First-principles data

With r2SCAN, we obtain for RuTe2 in Pa-3 a volume of 22.3 A^3/atom. In experiments on it, the volume is 21.75 Å³/atom (diffraction).